gurimite (barium orthovanadate), structure from r2SCAN relaxation; CAM-B3LYP; theoretical min. direct gap: 8.79 eV [expt.: optical gap = 4.0 eV (rhombohedral, fundamental absorption boundary, optical absorption)]
β-gallium oxide in No. 12; BEEF-vdW; theoretical min. direct gap: 2.02 eV [expt.: smallest direct gap = 4.9 eV (β, ARPES)]
magnesium aluminate spinel in No. 227, structure from r2SCAN relaxation; QSGW; theoretical min. direct gap: 10.26 eV
rock-salt CrN in Fm-3m, on the r2SCAN structure; r2SCANh; theoretical min. direct gap: 1.66 eV
blythite (Mn<sub>5</sub>Si<sub>3</sub>O<sub>12</sub>); PBEsol; theoretical min. direct gap: 0.65 eV
Cs2CdGe3S8 in P212121, on the r2SCAN+rVV10 structure; PBE0; theoretical min. direct gap: 4.13 eV [expt.: band gap = 3.38 eV (orthorhombic)]
NaSb in P21/c; r2SCAN+D4; theoretical min. direct gap: 0.88 eV [expt.: band gap = 0.82 eV]
CsCl-type CsI in Pm-3m; revTPSS; theoretical min. direct gap: 4.24 eV [expt.: band gap = 6.4 eV (host lattice of activated phosphor)]
B1 iron(II) oxide, after r2SCAN+U structural relaxation; G0W0@r2SCAN+U; theoretical min. direct gap: 2.31 eV
M'-YTaO4 in P2/c, on the r2SCAN structure; LC-ωPBE; theoretical min. direct gap: 11.83 eV [expt.: YTaO4 (C2/c): optical gap = 5.0 eV (single crystal, absorption edge from Tauc plots of polarized transmittance)]
hexagonal perovskite Ba<sub>5</sub>Nb<sub>4</sub>O<sub>15</sub>, structure from r2SCAN relaxation; B3LYP; theoretical min. direct gap: 4.55 eV [expt.: smallest direct gap = 3.9 eV (powder, diffuse reflectance)]
NaCl (sodium chloride), structure from r2SCAN relaxation; HSE06; theoretical min. direct gap: 6.56 eV [expt.: band gap = 8.8 eV (cubic)]
LaRhO3 in Pnma; HSE06; theoretical min. direct gap: 2.17 eV [expt.: band gap = 1.35 eV]
B1 sodium fluoride; r2SCAN+D4; theoretical min. direct gap: 7.31 eV [expt.: band gap = 11.6 eV (NaCl structure)]
Tl-2212 (Tl-2212); HSE06+D3; theoretical min. direct gap: 1.74 eV
half-Heusler TiPtSn; r2SCAN0; theoretical min. direct gap: 3.09 eV